Calculated properties

1. AuLi (P63/mmc), on the lattice of AuSn: DFT (LDA) average DOS within approximately ±0.2 eV of the Fermi level 0.283 states/eV per atom, average Fermi velocity 7.899 10⁵ m/s
2. In2AlPSb2 (Cm), -0.8% biaxial strain in the (001) plane: optB88-vdW calculated E_gap 0.0 eV
3. tetragonal Li2Fe2PAs (No. 99): DFT-r2SCAN average DOS within approximately ±0.2 eV of the Fermi level 0.526 states/eV per atom
4. GeSb2Se4, sheet: HSE06@PBE (remark: doubtful) electron affinity χ 4.5 eV
5. Zn7S4Se3 (R3m), +1.6% biaxial strain in the (0001) plane, other dimensions held: DFT-PBEsol CBM effective mass 0.13 m₀
6. ScGe2SbS5 (P3m1): DFT (LDA) hole conductivity effective mass (directional harmonic mean) 0.495 m₀
7. monoclinic K2Cr8O17 (No. 12): DFT-r2SCAN magnetization M 0.6 μB per atom
8. zinc-blende aluminum antimonide, +2% biaxial strain in the (111) plane: HSE06@PBE calculated min. direct gap 1.761 eV; vs measured: unstrained AlSb (F-43m): smallest direct gap 2.3 eV (300 K)
9. tetragonal FeCoPt (No. 107), on the lattice of FeCoNi: DFT-PBE average Fermi velocity 3.262 10⁵ m/s, largest single-site spin moment (m_max) 2.513 μB
10. tetragonal K3Cd2Cl7 (No. 139): PET-OMat-S (machine-learned potential) lowest zone-center optical phonon frequency (negative if imaginary) -30.66 cm^-1
11. tetragonal cesium superoxide, -1.2% biaxial strain in the (001) plane: PET-OMAD-S (machine-learned potential) volume per atom 22 Å3/atom; vs measured: unstrained CsO2 (I4/mmm): volume 24.55 Å³/atom (diffraction)
12. beta-silicon nitride (No. 176), started as P63/m: PBE+D3(BJ) average high-frequency dielectric constant 4.251; vs measured: electronic permittivity 4